Simulation summary

Calculations on ordered KIn$_{0.5}$Ga$_{0.5}$Te$_2$ [I$\bar{4}$] with DFT-r2SCAN yield a volume of 38.6 Å³/atom.
With DFT-r2SCAN, we obtain for HgGa$_2$GeP$_4$ [I$\bar{4}$2m] a volume of 21.2 Å³/atom.
Calculations on HgGaI3Br [P-1] with optB86b-vdW yield a volume of 37.1 Å³/atom.
Experimentally, LiBaSb (P63/mmc) has a volume of 31.22 Å³/atom (293 K, diffraction). Calculations on LiBaSb [P6$_3$/mmc] with HSEsol yield a volume of 30.9 Å³/atom.
With r²SCAN+rVV10, we obtain for GdS$_2$ (gadolinium disulfide) [P2$_1$/c] a volume of 20.4 Å³/atom.
With r²SCAN+rVV10, we obtain for BePdF$_6$ [P4/n] a volume of 14.6 Å³/atom.
With DFT-r2SCAN, we obtain for Ca$_2$MgAu$_3$ [R$\bar{3}$m] a volume of 21.6 Å³/atom.
With DFT-r2SCAN, we obtain for CaAl2Si2-type BaCd2As2 [P-3m1] a volume of 27.7 Å³/atom.
Calculations on BaAl2 [I41/amd] with DFT-PBE yield a volume of 30.6 Å³/atom.
In experiments on La3InN (Pm-3m), the volume is 26.96 Å³/atom (diffraction). With DFT-PBE, we obtain for antiperovskite La$_3$InN [Pm$\bar{3}$m] a volume of 27.2 Å³/atom.
Calculations on CeAc$_3$O$_6$ [P3m1] with DFT-r2SCAN yield a volume of 17.7 Å³/atom.
As measured, MnAs (Pnma) has a volume of 16.73 Å³/atom (diffraction). Calculations on hexagonal manganese arsenide with DFT-r2SCAN yield a volume of 17.4 Å³/atom.